{"compound": "Fe3Co2Be", "space_group": "P4/mmm", "system": "(102) surface", "method": "DFT (r2SCAN)", "work function φ [eV]": 4.56}
{"compound": "Co3B7O13Br", "space_group": "Cc", "method": "DFT (r2SCAN)", "atomic volume [Å³ per atom]": 9.2, "measured": "Co3B7O13Br (Pca21): volume 9.26 Å³/atom (diffraction)"}
{"compound": "palladium boride (Pd3B)", "space_group": "P6322", "method": "DFT (r2SCAN)", "net magnetic moment μ [μ_B/atom]": 0.00}
{"compound": "Sc-Mn-Ru compound Sc2Mn3Ru", "space_group": "P63/mmc", "method": "DFT (r2SCAN)", "remark": "the magnetic order is undecided", "site magnetic moment (max.) [μ_B]": 3.27, "volume magnetization μ_0M [T]": 0.00, "unsigned degree of spin polarisation at E_F [%]": 0.00, "energy of the lowest non-ferromagnetic order relative to the ferromagnetic state [meV per magnetic atom]": -226.4}
{"compound": "ZnGa(CN2)N", "space_group": "P63mc", "method": "r²SCAN+rVV10", "D_calc [g/cc]": 5.25, "E_hull (compound itself excluded from the hull) [meV per atom]": 224, "cohesive energy per atom [eV/atom]": 4.59}
{"compound": "Zr2Mn5Sn3", "space_group": "P4mm", "method": "DFT (r2SCAN)", "site magnetic moment (max.) [μ_B]": 4.21, "volume magnetization μ_0M [T]": 0.63, "unsigned degree of spin polarisation at E_F [%]": 10, "energy of the lowest non-ferromagnetic order relative to the ferromagnetic state [meV per magnetic atom]": -16}
{"compound": "strontium calcium ruthenium hydride (SrCaRuH6)", "space_group": "F-43m", "method": "r²SCANh", "net magnetic moment μ [μ_B/atom]": 0.00}
{"compound": "PtIn4", "space_group": "R-3m", "method": "DFT (r2SCAN)", "atomic volume [Å³ per atom]": 24.5}
{"compound": "MgPtMoO6", "space_group": "P-1", "method": "DFT (r2SCAN)", "atomic volume [Å³ per atom]": 10.8}
{"compound": "Li2AlBO4", "space_group": "I-4", "method": "DFT (r2SCAN)", "E_form [eV/atom]": -2.72}
{"compound": "chromium silicide (Cr5Si3)", "space_group": "F222", "method": "DFT (r2SCAN)", "G-modulus [GPa]": 82, "tensile modulus [GPa]": 199}
{"compound": "GaHfSbO6", "space_group": "P21", "method": "r²SCAN+rVV10", "calculated smallest direct band-gap energy E_g,dir [eV]": 3.57}
{"compound": "lithium chromium rhenium fluoride (LiCr2Re2F15)", "space_group": "C2/c", "system": "(101) face", "method": "r²SCAN+U", "valence band maximum below the vacuum level [eV]": 6.76}
{"compound": "TiPdAu3", "space_group": "Cm", "system": "(20-1) surface", "method": "DFT (r2SCAN)", "specific surface energy [J/m²]": 1.63}
{"compound": "Fe-Co-In compound Fe7Co8In", "space_group": "Pm-3m", "system": "double counting: fixed, bands: r2scan, kelvin: 600", "method": "r²SCAN+DMFT at 600 K with a fixed double counting, paramagnetic", "charge gap of the paramagnetic DMFT solution [eV]": 0.0, "maximum persistent local magnetic moment along one axis in the paramagnetic state (DMFT) [μ_B]": 2.48, "largest equal-time local moment ⟨m_z²⟩^(1/2) from dynamical mean-field theory (DMFT) [μ_B]": 2.72}
{"compound": "gallium bromide (Ga3Br5)", "space_group": "P-1", "method": "r²SCAN+rVV10", "atomic volume [Å³ per atom]": 31.5}
{"compound": "Co3AsP", "space_group": "R3m", "method": "r²SCAN+rVV10", "atomic volume [Å³ per atom]": 12.0}
{"compound": "Ag4TeO5", "space_group": "I4/m", "system": "(101) surface", "method": "DFT (r2SCAN)", "remark": "may be polar", "specific surface energy [J/m²]": 0.83}
{"compound": "Ba2La2Ti4H3O9", "space_group": "P63/mmc", "method": "DFT (r2SCAN)", "atomic volume [Å³ per atom]": 12.7}
{"compound": "lithium copper manganese selenide (LiCuMn3Se4)", "space_group": "P-42m", "method": "DFT (r2SCAN)", "net magnetic moment μ [μ_B/atom]": 0.00}
{"compound": "Sm2MgO4", "space_group": "Pbam", "method": "r²SCANh", "remark": "4f levels left out", "calculated smallest direct band-gap energy E_g,dir [eV]": 3.70}
{"compound": "LiSbS2", "space_group": "P-3m1", "method": "r²SCAN+rVV10", "D_calc [g/cc]": 3.92, "E_hull (compound itself excluded from the hull) [meV per atom]": 84, "cohesive energy per atom [eV/atom]": 3.34}
{"compound": "gold indium molybdenum sulfide (AuInMoS4)", "space_group": "P2", "method": "r²SCAN+rVV10", "E_form [eV/atom]": -0.64}
{"compound": "Na2HfS3", "space_group": "Cmcm", "method": "hybrid DFT (HSE06)", "E_form [eV/atom]": -1.50}
{"compound": "copper silicide (Cu5Si3)", "space_group": "I4/mcm", "method": "DFT (r2SCAN)", "atomic volume [Å³ per atom]": 12.8}
{"compound": "cesium lithium germanide (CsLiGe2)", "space_group": "Fd-3m", "method": "DFT (r2SCAN)", "E_form [eV/atom]": -0.32}
{"compound": "copper cobalt iron oxide (CuCo2FeO5)", "space_group": "P21", "method": "r²SCAN+U", "atomic volume [Å³ per atom]": 10.6}
{"compound": "BeF2", "space_group": "P21/c", "method": "r²SCAN0", "calculated smallest direct band-gap energy E_g,dir [eV]": 11.89, "D_calc [g/cc]": 2.17, "E_hull (compound itself excluded from the hull) [meV per atom]": 5, "measured": "BeF2 (amorphous): density 1.98 g/cm³"}
{"compound": "manganese platinum arsenide (Mn5PtAs2)", "space_group": "Amm2", "method": "r²SCAN+rVV10", "atomic volume [Å³ per atom]": 15.6}
{"compound": "Mg2Sc2Te5", "space_group": "C2/m", "method": "r²SCAN+rVV10", "calculated E_gap [eV]": 0.88}
{"compound": "Ba12Lu5Bi9O42", "space_group": "C2/m", "method": "r²SCANh", "calculated smallest direct band-gap energy E_g,dir [eV]": 1.05, "D_calc [g/cc]": 7.97, "E_hull (compound itself excluded from the hull) [meV per atom]": 38}
{"compound": "manganese titanium nitride (Mn3Ti5N5)", "space_group": "P4/mmm", "method": "DFT (r2SCAN)", "atomic volume [Å³ per atom]": 10.5}